When zinc-blende Si0.5Ge0.5 (external pressure of 2 GPa) is calculated with HSE06@PBE, the theoretical smallest direct gap is 3.033 eV.
When an atomically thin sheet of HfS4Sn is calculated with hybrid DFT (HSE06), the theoretical smallest direct gap is 1.974 eV.
We ran PBE+D3(BJ) on β-CdH2O2 (-1% strain applied along the [0001] axis) and found that its theoretical smallest direct gap is 2.057 eV.
When Li2NbO6Ta [R3] is calculated with hybrid DFT (HSE06), the theoretical smallest direct gap is 5.044 eV.
We ran r2SCAN0 on ScAlN2 [P4/mmm] (-2% biaxial strain in the (001) plane) and found that its theoretical smallest direct gap is 2.829 eV.
When PbB2SnO6 [R-3] is calculated with DFT (PBE), the theoretical smallest direct gap is 3.514 eV.
We ran HSE06@PBE on AlGaInP3 [Cm] (-4.5% strain applied along the [010] axis) and found that its theoretical smallest direct gap is 2.015 eV.
When Cs2S3 [Cmc2_1] (using the Cs2Se3 cell parameters) is calculated with DFT (PBE), the theoretical smallest direct gap is 1.480 eV.
When AgNCO [R3m] is calculated with GW (G0W0@PBEsol), the theoretical smallest direct gap is 3.501 eV.
We ran HSE06@PBE on zinc-blende InP [F-43m] (+1.2% shear strain between [110] and [001]) and found that its theoretical smallest direct gap is 1.037 eV. In the lab, unstrained InP (F-43m) shows a band gap of 1.35 eV (300 K).
When beta-BiI [C2/m] (+1% biaxial strain in the (100) plane, other dimensions held) is calculated with optB88-vdW, the theoretical smallest direct gap is 0.498 eV. Experiment gives BiI (C2/m) a band gap of 0.14 eV (ARPES on cleaved).
When W3MoO12 [I4mm] (-1.6% uniaxial strain along [110]) is calculated with HSE06@PBE, the theoretical smallest direct gap is 1.989 eV.
When zinc-blende BrLi is calculated with GW (G0W0@PBE), the theoretical smallest direct gap is 7.404 eV. Measurements on BrLi (NaCl structure, Fm-3m) find a band gap of 7.6 eV.
When CdHgSSe [R3m] (uniaxial ε_[0001] = -1.5%, ε_⊥ = 0) is calculated with hybrid DFT (HSE06), the theoretical smallest direct gap is 0.484 eV.
We ran r2SCAN+D3(BJ) on Cd3O10Se3 [P2_1] (-4.5% (010) biaxial strain) and found that its theoretical smallest direct gap is 3.783 eV. In experiments on unstrained Cd3O10Se3 (P21), the band gap is 4.39 eV (298 K, UV-vis diffuse reflectance).
When FeAlO3 [R32] (at 6 GPa) is calculated with HSE03, the theoretical smallest direct gap is 3.640 eV and the largest spin moment on one atom is 3.903 μB.
We ran PBE0 on ordered Ge0.5Si0.5O2 [P2_1] (using the SnSiO4 cell parameters) and found that its theoretical smallest direct gap is 6.762 eV.
When Ag2GaInS4 [I-4] (strained +1.8% in shear between [001] and [100]) is calculated with HSE06@PBE, the theoretical smallest direct gap is 1.657 eV.
When AsKO2 [R-3m] is calculated with rev-vdW-DF2, the theoretical smallest direct gap is 1.749 eV.
When O6RbScTi2 [I-42m] (external pressure of 5 GPa) is calculated with GLLB-SC, the theoretical smallest direct gap is 4.006 eV.
When NbO5Ta [Pmc2_1] (+2.4% (010) biaxial strain) is calculated with HSE06@PBE, the theoretical smallest direct gap is 4.510 eV.
When Al7GaN4P4 [Pm] (external pressure of 6 GPa) is calculated with HSEsol, the theoretical smallest direct gap is 0.385 eV.
When Al2TaNbN4O2 [P1] (-0.8% uniaxial strain along [100]) is calculated with DFT (PBE), the theoretical smallest direct gap is 2.959 eV.
When CGe [R-3m] is calculated with PBE0@PBE, the theoretical smallest direct gap is 3.381 eV.
We ran GW (G0W0@PBEsol) on AlB2N3 [Imm2] and found that its theoretical smallest direct gap is 4.827 eV.
We ran DFT (PBE) on 2H delafossite CuInO2 (external pressure of 8 GPa) and found that its theoretical smallest direct gap is 0.881 eV.
We ran PBE+D2 on B1 GaN (-4.5% (001) biaxial strain) and found that its theoretical smallest direct gap is 2.737 eV. Measurements on unstrained GaN (hexagonal, P63mc) find a band gap of 3.4 eV.
We ran GLLB-SC on Cu3SSe3Ta [R3m] (+0.5% (11-20) biaxial strain) and found that its theoretical smallest direct gap is 3.147 eV.
We ran PBE+D3(BJ) on Cd2Cl3Hg2I5 [Pmm2] (+1% (001) biaxial strain) and found that its theoretical smallest direct gap is 1.187 eV.
When MgO3Sn2 [P3m1] is calculated with HSE06@PBE, the theoretical smallest direct gap is 1.583 eV.
We ran rev-vdW-DF2 on PbBi2Sb2Te7 [P3m1] and found that its theoretical smallest direct gap is 0.199 eV.
We ran DFT (PBE) on ordered Zr0.5Ti0.5O2 [I-4m2] (+2% (001) biaxial strain) and found that its theoretical smallest direct gap is 2.378 eV. Experiment gives unstrained Zr0.5Ti0.5O2 (alloy, Pbcn) a band gap of 3.65 eV (diffuse reflectance at room temperature).